First-principles data

Formula  Space group  Theory  Remark  Result  experiment
Hf4S5  Cm  r²SCAN+rVV10  -  average volume per atom 18 Å³ per atom  -
orthorhombic digallium triselenide  -  r²SCANh  -  calculated energy band gap 1.7 eV  Ga2Se3 (phase not stated): band gap 2.0 eV
BiNi$_2$Mg  P3  r²SCAN+rVV10  the magnetic order is undecided  magnetic moment per atom 0.2 μB per atom  -
MoN$_8$  P4/mcc  r²SCAN  -  calculated density 2.09 g/cc; crystal binding energy relative to isolated atoms 4.80 eV per atom; density of states at the Fermi energy 0.133 per eV per atom  -
rhombohedral silver bismuth diselenide  R$\bar{3}$m  r²SCAN+rVV10  -  average volume per atom 24 Å³ per atom  volume 24.77 Å³/atom (diffraction)
MoFeHgO$_4$  I$\bar{4}$m2  r²SCAN+U  -  formation energy from the elements -1.5 eV per atom  -
Ba$_2$AsO$_4$F  C2/m  r²SCAN  -  formation energy from the elements -2.8 eV per atom  -
Mn$_3$CaSi$_2$  P6/mmm  r²SCAN  -  magnetic moment per atom 0.0 μB per atom  -